PbHg2MgTe4 [#82] by PBEsol → bulk modulus K 36 GPa
GaAl2P2As [#119], biaxially strained by +4.5% in the (001) plane by r2SCAN → (001) out-of-plane strain -4.313 %
In3GaP4 [P-4m2] by LDA (remark: without LO-TO splitting) → highest Γ-point phonon frequency 351 cm^-1
pyrite-type silica by LDA (remark: without LO-TO splitting) → highest Γ-point phonon frequency 822 cm^-1; vs expt.: SiO2 (rutile (stishovite), P42/mnm): highest zone-centre phonon = 967 cm⁻¹ (Raman scattering)
Sc2AlN3 [#63] by PET-OMat-S (machine-learned potential) (remark: without LO-TO splitting) → highest Γ-point phonon frequency 646 cm^-1
ZnPd2In [#225] by r²SCAN-L → average volume per atom 16.1 Å³/atom
Cu2Ag [#129] by PBEsol → lowest zone-center optical phonon frequency (negative if imaginary) 58.92 cm^-1
NaAgHgSiTe4 [#82] by PBEsol (remark: without LO-TO splitting) → highest Γ-point phonon frequency 344 cm^-1
Pt6In2N [#225] by r2SCAN → N(E) within ~0.2 eV of E_F 0.599 states/eV per atom
Ru3Si [#225] by AM05 → magnetization M 0.37 μB/atom
Zn4S3Se [P-4m2] by PBEsol → computed bandgap 1.77 eV
ordered Sn0.75Ge0.25O2 [#115] by HSE06 → computed minimum vertical band gap 3.471 eV
Pb3CdSTe3 [#160] by PBEsol (remark: doubtful) → static relative permittivity 113.8
Ba3SrNb2O9 [#164], biaxially strained by +2.4% in the (0001) plane by LDA → energy difference ΔE with respect to the unstrained lattice 9.539 meV per atom, average in-plane stress (tensile positive) 4.236 GPa
InGa2AlP4 [#38] by PBEsol → average volume per atom 21.5 Å³/atom
TaV2Ga [P4/mmm] by PET-OMAD-S (machine-learned potential) → Hill shear modulus 64.93 GPa, aggregate Young's modulus Y (VRH) 171.9 GPa, elastic stiffness constant C11 225.6 GPa, elastic stiffness constant C12 158.3 GPa, elastic stiffness constant C13 105.2 GPa, elastic stiffness constant C33 277.6 GPa
In2Ga2PAs3 [#156] by CAM-B3LYP → computed bandgap 2.73 eV
ZrTiPSe2 [P2/m] by vdW-DF3-opt1 → average volume per atom 20.3 Å³/atom
TiSnPtSe6 [#156], biaxially strained by +2.4% in the (0001) plane by HSE06+D3(BJ) → computed bandgap 0.00 eV
Ta2Ti2CN [#44] by PBEsol → bulk modulus K 218 GPa
ZrSe2 (zirconium diselenide) [#166] by optB88-vdW → computed bandgap 0.23 eV; vs expt.: ZrSe2 (1T, P-3m1): band gap = 1.1 eV
MgZnTe2 [P-4m2], +2.4% uniaxial strain along [001] by r2SCAN → a 4.392 Å, c-axis lattice parameter 6.489 Å, crystallographic density D_x 4.575 g cm⁻³, mean nearest-neighbour (NN) spacing 2.703 Å, minimum distance from Te to its nearest neighbors 2.675 Å, distance from Te to its farthest first-shell neighbor 2.788 Å
AuAg3In2 [#6] by PBEsol → lowest zone-center optical phonon frequency (negative if imaginary) 53.10 cm^-1, electron-phonon interaction constant lambda 0.350, 300 K electron mean free path 13.46 nm
Cd3PCl3 [Pm] by r2SCAN → conduction-band effective mass 0.26 m_0